DFT results

formula & space group & system & theory & remark & result & experiment \\
\hline
tetragonal Na$_{2}$ZnSnTe$_{4}$ & I$\bar{4}$ & - & PET-OMat-S (machine-learned potential) & without LO-TO splitting & highest zone-center phonon frequency 176 cm⁻¹ & - \\
BaCuNiF6 & C2 & - & MACE-MPA-0 (machine-learned potential) & without LO-TO splitting & highest zone-center phonon frequency 445 cm⁻¹ & - \\
BaSr2Cd3O6 & C2 & - & MACE-MPA-0 (machine-learned potential) & without LO-TO splitting & highest zone-center phonon frequency 499 cm⁻¹ & - \\
cubic TiCoPtAl & F$\bar{4}$3m & - & EAM (force field) & without LO-TO splitting & highest zone-center phonon frequency 241 cm⁻¹ & - \\
monoclinic C$_{2}$Cl$_{4}$ & P2$_{1}$/c & under an applied pressure of 2 GPa & HSE06+D3 & - & calculated band gap 4.68 eV & - \\
rhombohedral In$_{6}$AlSb$_{7}$ & R3m & uniaxial strain ε = -1% along [0001] & PET-OMAD-S (machine-learned potential) & - & energy relative to the unstrained cell 0.801 meV/atom; uniaxial stress, positive in tension -0.726 GPa & - \\
cubic LiVPtHg & F$\bar{4}$3m & - & optB88-vdW & - & formation energy -0.11 eV per atom & - \\
Sc2InS & R-3m & -1.5% uniaxial strain along [1-100] & r2SCAN+D3(BJ)-ATM & - & volume 20.5 Å³ per atom & - \\
monoclinic ZrTiW$_{2}$C$_{3}$ & Cm & - & PET-OMat-S (machine-learned potential) & - & bulk modulus 232 GPa & - \\
ZnWO4 & P2/c & +1% biaxial strain in the (010) plane & GGA-PBEsol & - & volume 11.1 Å³ per atom & unstrained ZnWO4 (P2/c): volume 11.07 Å³/atom (293 K, diffraction) \\
fluorite-type platinum dialuminide & Fm$\bar{3}$m & +2% strain along [111], no Poisson relaxation & r²SCAN & - & density of states within about 0.2 eV of the Fermi level 0.382 states/eV per atom; mean Fermi velocity 10.27 10⁵ m/s; energy relative to the unstrained cell 4.727 meV/atom; uniaxial stress, positive in tension 4.189 GPa & - \\
tetragonal MgCdHg$_{2}$Se$_{4}$ & I$\bar{4}$2m & - & HSE12s & - & calculated smallest direct gap 1.207 eV & - \\
ScNbO4 & P-4m2 & - & GW (G₀W₀@r2SCAN) & - & calculated band gap 3.07 eV & ScNbO4 (monoclinic wolframite-type, P2/c): band gap 4.8 eV (powder, UV-vis diffuse reflectance) \\
Hf2Sn & I4/mmm & +3% biaxial strain in the (001) plane & GGA-PBEsol & - & mean Fermi velocity 3.209 10⁵ m/s; energy relative to the unstrained cell 24.68 meV/atom; mean in-plane stress, positive in tension 6.000 GPa & - \\
rhombohedral Cr$_{2}$SnC & R3m & - & r2SCAN+rVV10 & - & net magnetic moment 1.19 μB per atom & - \\
orthorhombic TaV$_{3}$Ir$_{2}$Co$_{4}$ & Pmc2$_{1}$ & - & SevenNet-0 (machine-learned potential) & - & elastic Debye temperature 240.0 K & - \\
FeCo6Ga3 & P21/m & +1.5% uniaxial strain along [100] & GGA-PBEsol & - & longest distance from Ga to its first shell of neighbours 2.908 Å; mean transverse strain -0.485 % & - \\
monoclinic HfZrSi$_{4}$C$_{6}$ & Cm & +2% (001) biaxial strain & HSE & - & calculated band gap 1.24 eV & - \\
orthorhombic LaCo & Cmcm & - & GGA-PBEsol & - & volume 21.0 Å³ per atom & - \\
orthorhombic Au$_{7}$AgCuSn$_{3}$ & Imm2 & - & HSE & - & volume 18.5 Å³ per atom & - \\
monoclinic C$_{18}$H$_{8}$N$_{4}$O$_{2}$ & C2/m & under an applied pressure of 4 GPa & HSE06+D3 & - & calculated smallest direct gap 2.564 eV & - \\
tetragonal Sc$_{4}$FePd & P4/mmm & with the lattice vectors of Sc$_{4}$FeCo & r²SCAN & - & calculated band gap 0.00 eV & - \\
Cu7Al & I4/mmm & - & vdW-DF & - & density of states within about 0.2 eV of the Fermi level 0.279 states/eV per atom & - \\
TlInSn2Bi2 & Cm & - & TM & doubtful: it includes the strain energy of another functional's geometry & formation energy -0.02 eV per atom & - \\
Pd2FeCo & Imm2 & on the lattice of Mn2FeCo & GGA-PBEsol & - & mean distance to the nearest neighbour 2.292 Å; mean distance from the Pd site to its 8 nearest neighbours 2.471 Å & - \\
orthorhombic CaAgZnSi$_{2}$ & F222 & ordered variant in F222 & SevenNet-l3i5 (machine-learned potential) & - & volume 18.7 Å³ per atom & - \\
SnZrS2Se2 & - & sheet & LDA & doubtful & work function 6.15 eV & - \\
C3H6WN2O6 & P21/m & - & r2SCAN+rVV10 & - & density 3.144 g/cm³; mean distance to the nearest neighbour 1.227 Å; lattice constant a 7.263 Å; lattice constant b 6.671 Å; lattice constant c 8.356 Å; β of the conventional cell 114.1 ° & - \\
monoclinic Lu$_{4}$Te$_{3}$S$_{4}$ & C2/m & - & r²SCAN & - & volume 26.3 Å³ per atom & - \\
rhombohedral BaTiP$_{2}$ & R$\bar{3}$m & with the lattice vectors of BaHfP$_{2}$ & r²SCAN & - & calculated band gap 0.00 eV & - \\
orthorhombic Ti$_{5}$Cd$_{3}$ & Cmmm & - & LDA & - & volume 17.0 Å³ per atom & - \\
monoclinic Ge$_{3}$SiC$_{2}$ & Cm & under an applied pressure of 2.5 GPa & GFN1-xTB (tight binding) & - & density of states within about 0.2 eV of the Fermi level 0.064 states/eV per atom & - \\